Simulation summary

Crystal; Space group; System; Method; Remark; Result; measured
Co3S4; Fd-3m; -; r2SCAN meta-GGA; -; spin moment of cobalt 2.02 μ_B; -
CoGe3La; I4mm, tetragonal; -; optB88-vdW; -; spin moment of cobalt 0.00 μ_B; -
Co2MnGe; Fm-3m; -; r2SCAN+rVV10; -; "spin moment of cobalt 1.04 μ_B; spin moment of manganese 3.15 μ_B"; ordered moment 0.93 μB (for Co, XMCD), ordered moment 3.61 μB (for Mn, spin moment, neutron scattering)
CoCr2O4 spinel; -; -; r2SCAN meta-GGA; -; spin moment of cobalt 2.40 μ_B; -
CoP; Pnma, orthorhombic; -; B3LYP; -; spin moment of cobalt 0.36 μ_B; -
C2CoLu; Amm2, orthorhombic; -; BLYP; -; spin moment of cobalt 0.00 μ_B; -
hcp Co; P6_3/mmc, hexagonal; -; r2SCANh; -; spin moment of cobalt 2.02 μ_B; ordered moment 1.71 μB (powder, for Co)
Heusler Co2SnTi; -; -; r2SCAN+D4; -; "spin moment of cobalt 1.24 μ_B; spin moment of titanium 0.22 μ_B"; ordered moment 1.03 μB (for Co, Moment per Co)
CoS2; Pa-3, cubic; -; rVV10; -; spin moment of cobalt 0.92 μ_B; ordered moment 0.9 μB (pyrite, for Co, 2 K)
CdI2-type Br2Co; -; -; RPBE; -; spin moment of cobalt 2.50 μ_B; ordered moment 2.8 μB (for Co, neutron diffraction)
Co2FeSi; Fm-3m, cubic; -; AM05; -; "spin moment of cobalt 1.28 μ_B; spin moment of iron 2.66 μ_B"; ordered moment 1.2 μB (L2_1 full Heusler, for Co, 300 K, XMCD at L2), ordered moment 2.6 μB (L2_1 full Heusler, for Fe, 300 K, XMCD at L2)
Co3O4; Fd-3m; -; AM05; -; spin moment of cobalt 2.00 μ_B; ordered moment 3.02 μB (normal spinel, for Co)
calcite-type CCoO3; -; -; PBE+D3; D3 may have made this false; spin moment of cobalt 2.48 μ_B; -
inverse spinel CoGa2O4; Imma, orthorhombic; -; GGA-PBE; -; spin moment of cobalt 2.46 μ_B; -
Al2Co3O12Si3; Ia-3d, cubic; -; r2SCAN+D3; D3 may have made this false; spin moment of cobalt 2.63 μ_B; -
Co2TiSi; Fm-3m; -; DFT-LDA; -; "spin moment of cobalt 0.70 μ_B; spin moment of titanium 0.02 μ_B"; -
B2 AlCo; Pm-3m, cubic; -; r2SCAN+rVV10; -; spin moment of cobalt 0.57 μ_B; -
CsCl-type CoHf; -; -; r2SCAN meta-GGA; -; spin moment of cobalt 1.43 μ_B; -
Heusler AlCo2Ti; -; -; vdW-DF3-opt2; -; spin moment of cobalt 0.59 μ_B; ordered moment 0.35 μB (for Co)
Cu2CoSnS4; I-42m; on the r2SCAN structure; r2SCAN with its own U and V; -; spin moment of cobalt 2.58 μ_B; -
perovskite CoF3Rb; -; -; HSE06+D3; -; spin moment of cobalt 2.65 μ_B; CoF3Rb (phase not stated): ordered moment 3 μB (for Co, 4.2 K)
Sr2Co2O5; Ima2; -; DFT-LDA; -; "spin moment of cobalt 1.65 μ_B; spin moment of oxygen 0.17 μ_B"; ordered moment 3.12 μB (for Co, give or take 0.13, the larger of two, on the octahedral site, at 10 K, by neutron diffraction, on a powder)
CoGa3; P4_2/mnm, tetragonal; -; MS2; -; spin moment of cobalt 0.00 μ_B; -
double perovskite Ba2CoO6W; -; -; GGA-PBE; -; spin moment of cobalt 2.51 μ_B; ordered moment 2 μB (for Co, at 2 K, by neutron diffraction, on a powder)
rock-salt CoO; Fm-3m, cubic; -; GGA-PBE; -; spin moment of cobalt 2.35 μ_B; ordered moment 3.8 μB (for Co, bulk)
trogtalite (CoSe2); -; -; HSE06 hybrid DFT; -; spin moment of cobalt 1.17 μ_B; -
Co2Al5; P63/mmc; -; DFT-LDA; -; spin moment of cobalt 0.00 μ_B; -